With r²SCAN+rVV10, we obtain for Ca$_{2}$Pt$_{2}$Sn [C2/c] a net magnetic moment μ of 0.00 μB per atom.
Measurements on ZnV2O6 (C2/m) find a band gap of 2.09 eV (powder, diffuse reflectance). With GW (G0W0 from r²SCAN), we obtain for brannerite-type zinc metavanadate (start: r²SCAN) a computed bandgap energy of 4.05 eV.
With r²SCAN, we obtain for antiperovskite Ca$_{3}$GeN (spin polarisation off) a crystal density of 3.12 g/cc, a crystal binding energy relative to isolated atoms of 3.85 eV/atom and a DOS at E$_{F}$ of 0.819 per eV per atom.
Calculations on Fe$_{3}$Zn$_{4}$ [P6$_{3}$/m] with r²SCAN yield a bulk modulus of 127 GPa.
Calculations on Cu2MgSiSe3S [Pmn21] with HSE yield a computed bandgap energy of 2.46 eV.
Calculations on potassium metavanadate [Pbcm] with r²SCAN+rVV10 yield a G of 15 GPa and a tensile modulus of 39 GPa.
Measurements on Li2CdGeS4 (Pmn21) find a band gap of 3.15 eV and an optical gap of 3.15 eV (powder, direct, diffuse reflectance). With HSE06+D3, we obtain for wurtzite-stannite Li$_{2}$CdGeS$_{4}$ a computed min. direct gap of 3.63 eV, a computed E$_{g}$^SOC of 3.61 eV, a crystal density of 3.36 g/cc and a decomposition energy ΔE$_{d}$ (compound minus competing phases) of -13 meV/atom.
With r²SCAN+U, we obtain for the (011) cobalt chromate surface [Cmcm] (on: cation) a H$_{2}$O adsorption energy at a metal or metalloid cation site of -1.05 eV, a NH$_{3}$ adsorption energy at a metal or metalloid cation site of -1.29 eV and an E$_{ads}$(H$_{2}$O) − E$_{ads}$(NH$_{3}$) on a metal or metalloid ion of 0.24 eV.